Computed values

We ran LDA on Fe2Pt in P-3m1 (at 20 GPa) and found that its density of states within about 0.2 eV of the Fermi level is 1.380 states/eV per atom, its spin polarisation near the Fermi level is -51.04 % and its largest spin moment on one atom is 2.541 μB.
When C18Br6 in Fdd2, orthorhombic (at 1.5 GPa) is calculated with GW (G0W0 from PBEsol), the calculated smallest direct gap is 2.377 eV.
We ran PBEsol on In4NAs3 in P3m1, trigonal and found that its elastic constant C33 is 123.1 GPa, its elastic constant C44 is 21.28 GPa, its Poisson's ratio (Hill average) is 0.334, its Vickers hardness (empirical estimate) is 3.557 GPa, its longitudinal speed of sound in a polycrystal is 4.016 km/s and its transverse speed of sound in a polycrystal is 2.006 km/s.
We ran PBEsol on Na3VTe4 in P-43m (remark: without LO-TO splitting) and found that its top optical phonon is 308 cm-1.
When Sc4Ni6SiGe in P-3m1, trigonal is calculated with r2SCAN, the volume is 13.9 Å³/atom.
We ran MACE-MPA-0 (machine-learned potential) on TaNbB3 in Amm2 and found that its volume is 10.2 Å³/atom.
When ZrNbFe2P2 in Pmn21 is calculated with r2SCAN, the longest distance from Fe to its first shell of neighbours is 2.462 Å.
We ran r2SCAN on Mg4Ti4FeRu3Ni4 in P-43m, cubic and found that its density is 6.714 g/cm³, its mean distance to the nearest neighbour is 2.593 Å, its lattice constant a is 6.021 Å and its mean distance from the Ti site to its 14 nearest neighbours is 2.780 Å.
We ran TASK on HgInBr4 in P-1 and found that its hole mass (harmonic mean over directions) is 1.404 m_e.
When AgInSe2 in Ama2, orthorhombic is calculated with MACE-MPA-0 (machine-learned potential), the lowest optical phonon at the zone centre (negative if imaginary) is 15.70 cm⁻¹.
We ran rev-vdW-DF2 on Cu2Al2Se3Te in Pm, monoclinic and found that its mean distance from the Cu site to its 4 nearest neighbours is 2.500 Å.
We ran HSE06 on Li10SiP2Se12 in P42mc, tetragonal (under uniaxial strain of +1% in the [100] direction) and found that its calculated smallest direct gap is 2.561 eV, its energy relative to the unstrained cell is 0.180 meV/atom and its uniaxial stress, positive in tension is 0.251 GPa.
When MgZrIrAl in F-43m, cubic is calculated with HSEsol, the calculated band gap is 1.49 eV.
When Ag7Cu in Fm-3m, cubic is calculated with r2SCAN, the density is 10.21 g/cm³, the mean distance to the nearest neighbour is 2.866 Å, the lattice constant a is 8.107 Å and the mean distance from the Ag site to its 12 nearest neighbours is 2.866 Å.
When RuO4 in C2/c, monoclinic (at 1.5 GPa) is calculated with r²SCAN+D3(BJ), the volume is 13.5 Å³/atom.
We ran PBEsol on TaCoSi in Cmcm, orthorhombic and found that its transverse speed of sound in a polycrystal is 3.569 km/s and its elastic Debye temperature is 502.1 K.
We ran PBEsol on Al2GeS in I-42d, tetragonal (at 4 GPa) and found that its calculated band gap is 0.94 eV.
Experiment gives Al0.8Sc0.2N (wurtzite, P63mc) a refractive index of 2.124 (film, at 1550 nm, in the basal plane, prism coupling). When ScAl4N5 in Immm is calculated with PBEsol, the lowest optical phonon at the zone centre (negative if imaginary) is 206.4 cm⁻¹, the mean electronic relative permittivity is 6.324, the onset of strong absorption (10 per μm) is 3.898 eV, the reflectance at 589 nm is 21.34 %, the refractive index at 589 nm is 2.717 and the extinction coefficient at 589 nm is 0.011.
When La2Au4Zn2AlGa in C222, orthorhombic (+5.4% [100]/[010] shear strain) is calculated with HSEsol (remark: doubtful: the k-mesh, or the interpolation on it, may be too coarse), the density of states within about 0.2 eV of the Fermi level is 0.524 states/eV per atom.
When Nb2RuAg3 in P63/mmc, hexagonal is calculated with HSE06, the volume is 17.1 Å³/atom.
We ran r2SCAN on Cd3SSe2 in P3m1, trigonal and found that its energy of formation is -0.76 eV/atom.
When Ta2Rh2GaAl in P-6m2, hexagonal is calculated with HSE06, the density of states within about 0.2 eV of the Fermi level is 0.337 states/eV per atom.
We ran PBEsol on HgMg7S6Se2 in P3m1, trigonal and found that its volume is 23.8 Å³/atom.
We ran TPSS on CrPd9Ag2 in P4/mmm (no spin) (remark: doubtful: it includes the strain energy of another functional's geometry) and found that its energy relative to the ferromagnetic start is 736.7 meV per Cr atom.